{"formula": "SrMgZn2Ga", "sg": "Imm2", "xc": "SOGGA11", "V/N [A^3/atom]": 24.2}
{"formula": "BeCu2PbTe4", "sg": "I-4", "xc": "r²SCAN", "remark": "without LO-TO splitting", "highest optical phonon frequency at Γ [cm^-1]": 408}
{"formula": "LaNi3Cu2", "sg": "P6/mmm", "case": "-1.2% biaxial strain in the (0001) plane", "xc": "r²SCAN", "density of states within about 0.2 eV of the Fermi energy [states/eV per atom]": 0.552, "E_strained − E_unstrained [meV atom⁻¹]": 3.499, "mean in-plane stress σ∥ (positive = tensile) [GPa]": -3.217}
{"formula": "Ni4MnCu3", "sg": "Fmm2", "xc": "PET-OMat-S (machine-learned potential)", "V/N [A^3/atom]": 11.4}
{"formula": "Ga2AlSb2As", "sg": "Imm2", "xc": "GGA-PBEsol", "average electron effective mass [m₀]": 0.04}
{"formula": "Pd5AgS", "sg": "P4/mmm", "case": "same cell size and shape as Pd5AgSe", "xc": "r²SCAN", "mean distance to the closest neighbouring atom [Å]": 2.576, "average S-site bond length (8 nearest neighbors) [Å]": 2.474}
{"formula": "CaTlInBr2Cl2", "sg": "Cm", "xc": "GGA-PBEsol", "static dielectric constant ε0": 15.6}
{"formula": "LaCu2Ga3", "sg": "P6/mmm", "case": "(10-10) in-plane biaxial strain of +1.6%, no out-of-plane cell relaxation", "xc": "PET-OMat-S (machine-learned potential)", "lowest q = 0 optical phonon frequency ν_opt (minus sign if imaginary) [cm^-1]": 65.96}
{"formula": "Ca2PbSe3", "sg": "P-3m1", "xc": "OFR2", "ΔHf [eV/atom]": -1.63}
{"formula": "OF2", "sg": "I41/amd", "case": "at 2 GPa", "xc": "HSE06+D3", "remark": "doubtful: two programs disagree under rVV10", "computed band gap Eg [eV]": 6.00}
{"formula": "Ba3B2Sn3O12", "sg": "P-62m", "xc": "r²SCAN", "density ρ [g/cm³]": 5.876, "mean distance to the closest neighbouring atom [Å]": 1.862, "a-axis length [Å]": 8.934, "unit-cell parameter c [Å]": 4.013, "average Sn-site bond length (6 nearest neighbors) [Å]": 2.071}
{"formula": "YIr2Al3", "sg": "P6/mmm", "xc": "LAK", "ΔHf [eV/atom]": -0.96}
{"formula": "HfW2C2", "sg": "R-3m", "xc": "r²SCAN", "bulk resistivity at room temperature [μΩ-cm]": 20.4}
{"formula": "AlVO4", "sg": "C2/m", "xc": "HSE12", "V/N [A^3/atom]": 10.5}
{"formula": "Na2CdZn3AlGaS8", "sg": "P1", "xc": "HSE06+BSE", "n at 589 nm including e–h interaction": 2.443}
{"formula": "WNi3Cd2", "sg": "P4/mmm", "xc": "MS0", "V/N [A^3/atom]": 13.9}
{"formula": "K2RhO2F", "sg": "P-3m1", "xc": "rSCAN", "computed minimum direct band gap [eV]": 2.057}
{"formula": "KLaO2", "sg": "P63/mmc", "xc": "r²SCAN", "V/N [A^3/atom]": 18.7, "observed": "KLaO2 (R-3m): volume = 18.49 Å³/atom (diffraction)"}
{"formula": "Cs2Ga2As2O", "sg": "C2/m", "xc": "GGA-PBEsol", "computed band gap Eg [eV]": 0.96}
{"formula": "WZrTi2N4", "sg": "Pmm2", "xc": "GGA-PBEsol", "ΔHf [eV/atom]": -1.46}
{"formula": "LaPtP", "sg": "I41md", "xc": "GGA-PBEsol", "basal-plane resistivity scaling figure of merit (ρ0λ) [10⁻¹⁶ Ω m²]": 21.89, "polycrystalline Poisson's ratio ν (Hill average)": 0.330, "longitudinal sound speed in the polycrystalline material [km s⁻¹]": 4.485, "polycrystalline shear wave velocity [km s⁻¹]": 2.259, "elastic-constant Debye temperature TD [K]": 275.1}
{"formula": "MgYIr2Ge2", "sg": "P-3m1", "xc": "HSE", "elastic constant C33 [GPa]": 178.8, "elastic constant C44 [GPa]": 58.74, "polycrystalline Poisson's ratio ν (Hill average)": 0.293, "longitudinal sound speed in the polycrystalline material [km s⁻¹]": 4.508, "polycrystalline shear wave velocity [km s⁻¹]": 2.440, "elastic-constant Debye temperature TD [K]": 312.8}
{"formula": "SrSnS2", "sg": "P4/mmm", "xc": "HSEsol", "computed minimum direct band gap [eV]": 0.186}
{"formula": "ZnLa3O", "sg": "Pm-3m", "case": "on the lattice of MgLa3O", "xc": "SevenNet-l3i5 (machine-learned potential)", "lowest q = 0 optical phonon frequency ν_opt (minus sign if imaginary) [cm^-1]": 39.48}
{"formula": "HfZr2TiO8", "sg": "Imm2", "xc": "LAK", "computed minimum direct band gap [eV]": 3.234}
{"formula": "BeCdPo2", "sg": "Pmn21", "xc": "HSE", "computed minimum direct band gap [eV]": 0.852}
{"formula": "dhcp palladium", "sg": "P63/mmc", "case": "[11-20] axis strained by +1.6%, remaining dimensions unchanged", "xc": "GFN1-xTB (tight binding)", "lowest q = 0 optical phonon frequency ν_opt (minus sign if imaginary) [cm^-1]": 38.27}
{"formula": "Ni2PtPd", "sg": "P4/mmm", "xc": "GGA-PBEsol", "elastic constant C12 [GPa]": 186.4, "elastic constant C13 [GPa]": 192.8, "elastic constant C33 [GPa]": 285.3, "elastic constant C44 [GPa]": 131.4, "largest local magnetic moment (spin contribution) [Bohr magnetons]": 0.741, "polycrystalline Poisson's ratio ν (Hill average)": 0.323}
{"formula": "AgCuAl", "sg": "Fmmm", "xc": "r²SCAN", "density of states within about 0.2 eV of the Fermi energy [states/eV per atom]": 0.304, "free-carrier plasma energy averaged over all directions [eV]": 7.178, "ρ0λ averaged over transport directions [10⁻¹⁶ Ω m²]": 9.993}
{"formula": "beta-tungsten trioxide", "sg": "Pbcn", "case": "[100] axis strained by +1%, remaining dimensions unchanged", "xc": "HSE", "computed band gap Eg [eV]": 2.81, "observed": "WO3 (P21/c): band gap = 2.8 eV (n-type)"}
{"formula": "CrRu", "sg": "Pm-3m", "xc": "BEEF-vdW", "V/N [A^3/atom]": 13.4}
{"formula": "Nb4GaC2P", "sg": "P-6m2", "xc": "PET-MAD-S 1.6 (machine-learned potential)", "ΔHf [eV/atom]": -0.78}